crystal	symmetry	system	functional	remark	result	lab value
In2Te	C2/m	(001) surface, 6.2 Å film	optPBE-vdW	doubtful	D(E) averaged from about 0.2 eV below to about 0.2 eV above E_F 0.368 states/eV per atom	-
monoclinic Sb₂SeTe₂	P2₁/m, No. 11	-	r2SCAN+D3(BJ)	-	calculated minimum direct band gap 0.466 eV	Sb2SeTe2 (alloy, R-3m): band gap 0.38 eV (4.2 K, infrared transmission)
rhombohedral MgPbF₆	R3̄, No. 148	Pb-site Bi (Bi_Pb), site fraction 1/4	DFT (LDA)	doubtful: it includes the strain energy of another functional's geometry	substitution energy E_sub -0.28 eV	-
monoclinic FeRhS₄(010) surface	P2₁/c, No. 14	11.0 Å slab	DFT-HSE06	doubtful	net magnetization 0.00 μ_B/atom	-
rhombohedral Mg₃Pd₄Sb	R3̄m, No. 166	-	HSE03	-	D(E) averaged from about 0.4 eV below to about 0.4 eV above E_F 0.239 states/eV per atom	-
monoclinic Mg₃SeTe₂(010) surface	Cc, No. 9	20.0 Å slab	DFT-HSE06	-	calculated band gap E_g 3.22 eV	-
tetragonal BaCu₂O₄	I4₁/a, No. 88	O-site S (S_O), site fraction 1/16	MS0	doubtful: it includes the strain energy of another functional's geometry	substitution energy E_sub 2.14 eV	-
hexagonal Nb₂RhAl₃	P6₃/mmc, No. 194	neutral Nb-on-Rh antisite (Nb_Rh), 36-atom cell, μ_i = μ_i(pure element)	DFT-PBEsol	-	energy of formation 2.96 eV	-
triclinic Cd₆S₅Se	P1, No. 1	S-site As (As_S) (site 2 of 3), site fraction 1/15	GW (G0W0 from r2SCAN)	-	calculated largest eigenvalue gap in the neighborhood of the Fermi level 0.637 eV; calculated HOMO-LUMO gap 0.609 eV	-
monoclinic MnFe₈Pt₂Pd	Pm, No. 6	neutral N interstitial (Nᵢ), 24-atom simulation cell	DFT-HSE06	not the ground state	D(E) averaged from about 0.4 eV below to about 0.4 eV above E_F 0.352 states/eV per atom; spin polarisation near the Fermi level -38.58 %; net spin magnetic moment per cell 58.58 Bohr magnetons	-
triclinic In₂TeS₅	P1, No. 1	-	DFT-HSE06	-	calculated band gap E_g 2.71 eV	-
orthorhombic Zr₂WMoS₈	Pmm2, No. 25	neutral F interstitial (Fᵢ), 24-atom simulation cell	r2SCAN+SOC	doubtful: the cell, or its vacuum, may be too small for this result	D(E) averaged from about 0.4 eV below to about 0.4 eV above E_F 0.483 states/eV per atom	-
Pd2CuIn	P4/mmm	-	DFT-r2SCAN	-	D(E) averaged from about 0.4 eV below to about 0.4 eV above E_F 0.236 states/eV per atom	-
hexagonal ZnMoN₂(112̄0) surface	P6₃mc, No. 186	7.2 Å slab	DFT-HSE06	-	calculated band gap E_g 0.66 eV	-
gamma2-Mn₅Al₈	-	Mn-site Fe (Fe_Mn) (next to 6 Al and 6 Mn), site fraction 1/10	r2SCAN+rVV10	-	D(E) averaged from about 0.4 eV below to about 0.4 eV above E_F 0.488 states/eV per atom; spin polarisation near the Fermi level -24.23 %; net spin magnetic moment per cell 27.61 Bohr magnetons; largest local spin magnetic moment μ_spin 3.328 Bohr magnetons	-
trigonal PtNiAl₃	P3m1, No. 156	neutral vacancy on the Al sublattice (V_Al) (site 1 of 9), 45-atom cell, μ_i = μ_i(pure element)	rev-vdW-DF2	doubtful: it includes the strain energy of another functional's geometry	energy of formation 3.08 eV	-
Ba3ZrRu2O9	P63/mmc	Pb substituting for Ru, 1 in 4	DFT-r2SCAN	-	D(E) averaged from about 0.4 eV below to about 0.4 eV above E_F 0.438 states/eV per atom	-
barite (BaSO₄)	-	(100) face, 13.3 Å slab	DFT-PBEsol	-	surface energy 0.58 J/m2	-
rhombohedral La₄AuAg₂Ga	R3̄m, No. 166	-	DFT-HSE06	doubtful: it includes the strain energy of another functional's geometry	E_form -0.51 eV per atom	-
trigonal Ga₃Al₃N₅As	P3m1, No. 156	neutral vacancy on the Al sublattice (V_Al) (site 3 of 3), 48-atom simulation cell	DFT-r2SCAN	-	max. displacement of host atoms 0.387 Å	-
monoclinic Sn₃Ge₂	C2, No. 5	Sn-site Sb (Sb_Sn) (site 1 of 6), site fraction 1/18	DFT-HSE06	-	substitution energy E_sub 0.37 eV	-
hexagonal BaPdAg	P6̄m2, No. 187	Ag-site Cd (Cd_Ag), site fraction 1/12	DFT-PBEsol	-	substitution energy E_sub -0.37 eV	-
tetragonal La₂NiAu₃Ge₄	P4̄m2, No. 115	neutral vacancy on the Ge sublattice (V_Ge) (site 2 of 3), 30-atom cell, μ_i = μ_i(pure element)	PET-OMAD-S (machine-learned potential)	-	energy of formation 0.38 eV	-
cubic Nb₃Au	Pm3̄n, No. 223	Nb-site La (La_Nb), 4.17% La substitution	r2SCAN+SOC	-	D(E) averaged from about 0.4 eV below to about 0.4 eV above E_F 1.026 states/eV per atom	-
rhombohedral Ni₃Zn₃Ga	R3̄m, No. 166	-	DFT-r2SCAN	-	D(E) averaged from about 0.4 eV below to about 0.4 eV above E_F 0.429 states/eV per atom	-
hexagonal HfNiP	P6̄m2, No. 187	Ni-site Fe (Fe_Ni), site fraction 1/12	DFT-HSE06	-	D(E) averaged from about 0.4 eV below to about 0.4 eV above E_F 0.349 states/eV per atom	-
orthorhombic Ge₃Si₂	Imm2, No. 44	Si-site P (P_Si) (site 2 of 4), site fraction 1/20	SOGGA	-	calculated largest eigenvalue gap in the neighborhood of the Fermi level 0.279 eV; calculated HOMO-LUMO gap 0.000 eV	Si0.4Ge0.6 (alloy, amorphous): optical gap 1.41 eV (film, hydrogenated alloy)
Cu2Sb-type MnAlGe(100) surface	-	5.8 Å slab	DFT-PBEsol	-	average nearest-neighbour interatomic distance 2.483 Å; film thickness measured between the outermost atomic centers 4.143 Å; closest atom–atom distance 2.439 Å	-
monoclinic Ba₂GeSe₄	P2₁/m, No. 11	Se-site P (P_Se) (site 2 of 3), site fraction 1/16	optB88-vdW	-	net spin magnetic moment per cell 1 Bohr magnetons; largest local spin magnetic moment μ_spin 0.716 Bohr magnetons	-
BaAu3Si	I4mm	(100) surface, 9.3 Å film	HSEsol+SOC	-	calculated band gap E_g 0.00 eV	-
Y3PtZn2	P-3m1	(11-20) surface, 9.8 Å film	DFT-PBEsol	-	surface energy 1.14 J/m2	-
tetragonal Fe₃Co₂	P4/mmm, No. 123	-	DFT (LDA)	-	D(E) averaged from about 0.2 eV below to about 0.2 eV above E_F 0.536 states/eV per atom; spin polarisation near the Fermi level -40.84 %; largest local spin magnetic moment μ_spin 2.838 Bohr magnetons	-